{"compound": "orthorhombic intermetallic Fe3Al2", "space_group": "Fdd2, No. 43", "method": "r2SCAN meta-GGA", "total magnetic moment per atom [μB/atom]": 1.4}
{"compound": "W5Co", "space_group": "Cmmm", "system": "-1.5% uniaxial strain along [100]", "method": "BEEF-vdW", "total magnetic moment per atom [μB/atom]": 0.3}
{"compound": "cubic intermetallic Au7Co", "space_group": "Fm-3m, No. 225", "method": "r2SCAN meta-GGA", "remark": "not the ground state", "total magnetic moment per atom [μB/atom]": 0.3}
{"compound": "tetragonal Mn4V2GeSi", "space_group": "P4/mmm, No. 123", "system": "P4/mmm order with 67% unlike pairs", "method": "r2SCAN meta-GGA", "remark": "doubtful", "total magnetic moment per atom [μB/atom]": 0.2}
{"compound": "rhombohedral intermetallic MnIr2Al4", "space_group": "R-3m, No. 166", "method": "PBEsol+SOC", "total magnetic moment per atom [μB/atom]": 0.4}
{"compound": "triclinic MnLiPO5", "space_group": "P-1, No. 2", "method": "HLE16", "total magnetic moment per atom [μB/atom]": 0.0}
{"compound": "rhombohedral rhodium iron nickel oxide (RhFeNi2O6)", "space_group": "R3, No. 146", "system": "R3 order with 50% unlike pairs", "method": "DFT (PBEsol)", "remark": "doubtful", "total magnetic moment per atom [μB/atom]": 0.1}
{"compound": "trigonal manganese selenide (MnSe)", "space_group": "P-3m1, No. 164", "system": "+2% biaxial strain in the (0001) plane", "method": "DFT-LDA", "total magnetic moment per atom [μB/atom]": 0.0}
{"compound": "monoclinic intermetallic Hf2FeCo6", "space_group": "C2/m, No. 12", "system": "+3% biaxial strain in the (010) plane", "method": "DFT (PBEsol)", "total magnetic moment per atom [μB/atom]": 0.9}
{"compound": "tetragonal lithium manganese arsenide (LiMnAs)", "space_group": "P4/nmm, No. 129", "system": "-0.5% biaxial strain in the (100) plane", "method": "DFT-LDA", "total magnetic moment per atom [μB/atom]": 0.0}
{"compound": "trigonal manganese tantalum niobium oxide (Mn4TaNbO9)", "space_group": "P3c1, No. 158", "system": "on the lattice of Mg4TaNbO9", "method": "HSE06 hybrid DFT", "total magnetic moment per atom [μB/atom]": 1.3}
{"compound": "monoclinic C14H24N2NiO15P4", "space_group": "C2/c, No. 15", "system": "+2% biaxial strain in the (001) plane, other dimensions held", "method": "N12-SX", "total magnetic moment per atom [μB/atom]": 0.0}
{"compound": "UAsTe", "space_group": "P4/nmm", "system": "+4.5% biaxial strain in the (001) plane, other dimensions held", "method": "AM05+SOC", "total magnetic moment per atom [μB/atom]": 0.6, "lab value": "unstrained UAsTe (I4/mmm): saturation moment per atom = 0.43 μB (magnetization)"}
{"compound": "FeCo4Ni8", "space_group": "C2/m", "system": "at 2 GPa", "method": "BEEF-vdW", "total magnetic moment per atom [μB/atom]": 1.1}
{"compound": "cubic magnesium cobalt gallium carbide (MgCo6GaC2)", "space_group": "Fm-3m, No. 225", "system": "+1.5% uniaxial strain along [111]", "method": "r2SCAN meta-GGA", "total magnetic moment per atom [μB/atom]": 0.5}
{"compound": "cubic barium vanadium sulfide (BaVS3)", "space_group": "Pm-3m, No. 221", "system": "at 6 GPa", "method": "mBEEF", "remark": "doubtful", "total magnetic moment per atom [μB/atom]": 0.2}
{"compound": "MnFe2PtPd2", "space_group": "P2/m", "method": "GAM", "remark": "not the ground state", "total magnetic moment per atom [μB/atom]": 1.9}
{"compound": "orthorhombic intermetallic MoCo5", "space_group": "Cmmm, No. 65", "method": "r2SCAN meta-GGA", "total magnetic moment per atom [μB/atom]": 1.0}
{"compound": "tetragonal mercury chromium oxide (HgCr2O4)", "space_group": "I4_1/amd, No. 141", "system": "-3% biaxial strain in the (100) plane, other dimensions held", "method": "HSE06 hybrid DFT", "total magnetic moment per atom [μB/atom]": 0.0}
{"compound": "trigonal tantalum molybdenum oxide (Ta2MoO6)", "space_group": "P-31m, No. 162", "method": "HSE03", "total magnetic moment per atom [μB/atom]": 0.4}
{"compound": "MnCoB2", "space_group": "Pmc21", "system": "at 6 GPa", "method": "r2SCAN meta-GGA", "total magnetic moment per atom [μB/atom]": 0.6, "lab value": "Co0.5Mn0.5B (alloy, Pnma) at ambient pressure: saturation moment per atom = 0.4245 μB (VSM)"}
{"compound": "tetragonal samarium chromium molybdenum oxide (Sm2CrMoO8)", "space_group": "I-4m2, No. 119", "method": "HISS", "total magnetic moment per atom [μB/atom]": 1.0}
{"compound": "Sr3Cr2S8", "space_group": "R-3m", "method": "HLE17", "total magnetic moment per atom [μB/atom]": 0.2}
{"compound": "orthorhombic barium iron oxide (Ba2Fe3O5)", "space_group": "Immm, No. 71", "method": "DFT (PBEsol)", "total magnetic moment per atom [μB/atom]": 1.1}
{"compound": "tetragonal intermetallic Mn2FeSn", "space_group": "P4/mmm, No. 123", "system": "on the lattice of Mn2FeGe", "method": "rMS-RPBEl", "total magnetic moment per atom [μB/atom]": 1.5, "lab value": "unstrained Mn2FeSn (alloy, P63/mmc): saturation moment per atom = 1.045 μB (5 K, neutron powder diffraction)"}
{"compound": "Pd3Pt2Ni3", "space_group": "R3m", "system": "spins alternating (11-20) planes", "method": "rMS-RPBEl", "total magnetic moment per atom [μB/atom]": 0.0}
{"compound": "trigonal manganese nitride (Mn2N)", "space_group": "P-31m, No. 162", "method": "DFT (PBEsol)", "total magnetic moment per atom [μB/atom]": 1.1}
{"compound": "Sr3MnFeO7", "space_group": "Cmcm", "method": "DFT (PBEsol)", "remark": "not the ground state", "total magnetic moment per atom [μB/atom]": 0.6}
{"compound": "tetragonal yttrium manganese nickel arsenide (Y2MnNi4As3)", "space_group": "P-4m2, No. 115", "system": "on the lattice of Y2MnNi4P3", "method": "DFT-LDA", "total magnetic moment per atom [μB/atom]": 0.3}
{"compound": "HfTaV2O6", "space_group": "R3", "system": "at 15 GPa", "method": "HSE06 hybrid DFT", "total magnetic moment per atom [μB/atom]": 0.1}
{"compound": "SnCu3O4", "space_group": "Pc", "method": "DFT (PBEsol)", "total magnetic moment per atom [μB/atom]": 0.1}
{"compound": "orthorhombic intermetallic Mn3PtPdNi7", "space_group": "Pmmm, No. 47", "system": "at 3 GPa", "method": "SOGGA", "total magnetic moment per atom [μB/atom]": 1.2}